MoZrN2 in R-3m, -1.5% (0001) biaxial strain
functional: PBEsol
atomic volume: 10.6 A^3/atom

CdFe2Tb3 in Fd-3m
functional: PBE
atomic volume: 22.5 A^3/atom

bismuth antimonide in P2/m
functional: PET-OMat-S (machine-learned potential)
atomic volume: 34.6 A^3/atom

AsGa2AlN4 in P-4m2, at 3 gigapascals
functional: r²SCAN+D4
atomic volume: 11.8 A^3/atom

HfO2 in Pca21, +2.4% biaxial strain in the (010) plane
functional: WC
atomic volume: 11.3 A^3/atom
observed: unstrained HfO2 (P21/c): volume = 11.53 Å³/atom (diffraction)

FeLiF4 in I41/amd
functional: MACE-MPA-0 (machine-learned potential)
remark: not the ground state
atomic volume: 11.6 A^3/atom

NiRuGe2 in Pmn21, at 10 gigapascals
functional: r2SCAN
atomic volume: 13.4 A^3/atom

cubic strontium hafnate in Pm-3m, at 5 gigapascals
functional: PBEsol
atomic volume: 13.4 A^3/atom

Sn2GeSi3N8 in Pm
functional: PET-OMat-S (machine-learned potential)
atomic volume: 12.8 A^3/atom

ZrTiCrN3 in Imm2, +0.5% (001) biaxial strain
functional: MACE-MPA-0 (machine-learned potential)
atomic volume: 10.2 A^3/atom

alpha-quartz silica, -3% (0001) biaxial strain
functional: revPBE
atomic volume: 12.6 A^3/atom
observed: unstrained SiO2 (P3221): volume = 12.55 Å³/atom (diffraction)

CdHgCl2Br2 in Pm
functional: PET-OMAD-S+D3(BJ) (machine-learned potential)
atomic volume: 25.6 A^3/atom

hexagonal close-packed silver, -2% (0001) biaxial strain
functional: revPBE+D3(BJ)
atomic volume: 16.3 A^3/atom
observed: unstrained Ag (P63/mmc): volume = 17.81 Å³/atom (diffraction)

K8SeS3 in Pm-3m
functional: PET-OMat-S (machine-learned potential)
atomic volume: 35.7 A^3/atom

NbVCo3Cu3 in P-4m2
functional: PBEsol
atomic volume: 11.7 A^3/atom

Hf4CN2 in I4/mmm
functional: PET-OMat-S (machine-learned potential)
atomic volume: 13.6 A^3/atom

ScPS2Te2 in C2
functional: PBE+D3(BJ)
atomic volume: 26.7 A^3/atom

Sn6Cu2Pd3Co in P-3m1
functional: CHGNet 0.3.0 (machine-learned potential)
atomic volume: 19.6 A^3/atom

WPI in P-6m2, at 1 gigapascals
functional: PBE+D3(BJ)
atomic volume: 19.3 A^3/atom

wurtzite indium arsenide
functional: r²SCAN+D4
atomic volume: 28.2 A^3/atom
observed: InAs (F-43m): volume = 27.79 Å³/atom (diffraction)

PtCu in P-6m2
functional: PBEsol
atomic volume: 13.5 A^3/atom

Ge3Si3N8 in Pm
functional: PBE
atomic volume: 11.6 A^3/atom

Mg5ZnO6 in P2/m
functional: PET-OMat-S (machine-learned potential)
atomic volume: 9.7 A^3/atom

ZnCd3SeTe3 in R3m
functional: PET-OMat-S (machine-learned potential)
atomic volume: 33.0 A^3/atom

LaAsTe in Pnma, +1.2% (001) biaxial strain
functional: PBE
atomic volume: 29.3 A^3/atom
observed: unstrained LaAsTe (Pnma): volume = 28.05 Å³/atom (153 K, diffraction)

hexagonal cadmium telluride, +0.5% (0001) biaxial strain
functional: PBEsol
atomic volume: 34.4 A^3/atom
observed: unstrained CdTe (F-43m): volume = 34.01 Å³/atom (diffraction)

CoNi3Si4 in Pm
functional: PBE
atomic volume: 12.1 A^3/atom

AuCu3-type Sn3Y
functional: PBE
atomic volume: 26.4 A^3/atom

WMoP2As2 in Cm, -1% biaxial strain in the (100) plane
functional: PET-OMAD-S (machine-learned potential)
atomic volume: 15.4 A^3/atom

HfSnO4 in P4/mmm
functional: PET-OMat-S+D3(BJ) (machine-learned potential)
atomic volume: 11.0 A^3/atom

ZnSnMg4O6 in P2/m, at 2 gigapascals
functional: SevenNet-l3i5 (machine-learned potential)
atomic volume: 10.8 A^3/atom

Sc3InGa2N6 in P3m1
functional: PBEsol
atomic volume: 13.4 A^3/atom